DFT results

compound & space group & case & theory & calculated lowest direct band-gap energy E$_{dir}$ [eV] & measured \\
\hline
sillimanite (Al2SiO5) & Pnma & -0.8% biaxial strain in the (100) plane & HSE06@PBE & 7.317 & unstrained Al2SiO5 (Pnma): band gap 9.1 eV (single crystal, XPS valence edge plus core-level electron energy loss onset) \\
CaO$_{3}$Ti & R3m & - & LDA (VWN) & 2.908 & CaO3Ti (orthorhombic perovskite, Pnma): smallest direct gap 3.5 eV (Gamma-Gamma, approximate) \\
Al$_{2}$MgO$_{6}$Si & P$\bar{3}$m1 & -1.5% biaxial strain parallel to (0001) & GW (G0W0@PBEsol) & 4.561 & - \\
GeO$_{6}$Si$_{2}$ & C222 & - & r2SCAN & 5.330 & - \\
AlAsClIn & R3m & - & r2SCAN & 1.716 & - \\
LaPb2NbO6 & Amm2 & +0.75% biaxial strain in the (001) plane & HSE06@PBE & 4.337 & - \\
GaO$_{6}$ScY$_{2}$ & R3 & - & PBE0 & 6.733 & - \\
BiSb$_{3}$Se$_{2}$Te$_{4}$ & R3m & - & HSE06 & 0.323 & - \\
alpha-quartz O$_{2}$Si & - & uniaxial [11$\bar{2}$0] strain of +2% & HSE06@PBE & 7.906 & unstrained O2Si (P42/mnm): optical gap 8.75 eV (single crystal, 290 K, optical absorption threshold) \\
InGa2B3N6 & P3m1 & at 1.5 GPa & HSE06@PBE & 1.684 & - \\
MoSSe & P$\bar{3}$m1 & - & PBE0 & 2.892 & - \\
AlGa$_{5}$P$_{6}$ & Cm & - & HSE06@PBE & 2.428 & - \\
BaO$_{6}$SrZr$_{2}$ & P4/mmm & - & HSE06 & 5.151 & - \\
HfO$_{4}$Zr & Pc & - & HSE06@PBE & 5.734 & - \\
Os$_{2}$Si$_{3}$ & Pbcn & -1.5% biaxial strain parallel to (001) & PBE0@PBE & 1.760 & unstrained Os2Si3 (Ru2Si3 type, orthorhombic, Pbcn): band gap 2.3 eV (300 K, direct) \\
Ba$_{2}$HfO$_{6}$Zr & R$\bar{3}$m & constrained to the Pb$_{2}$HfZrO$_{6}$ lattice & PBE0 & 5.615 & - \\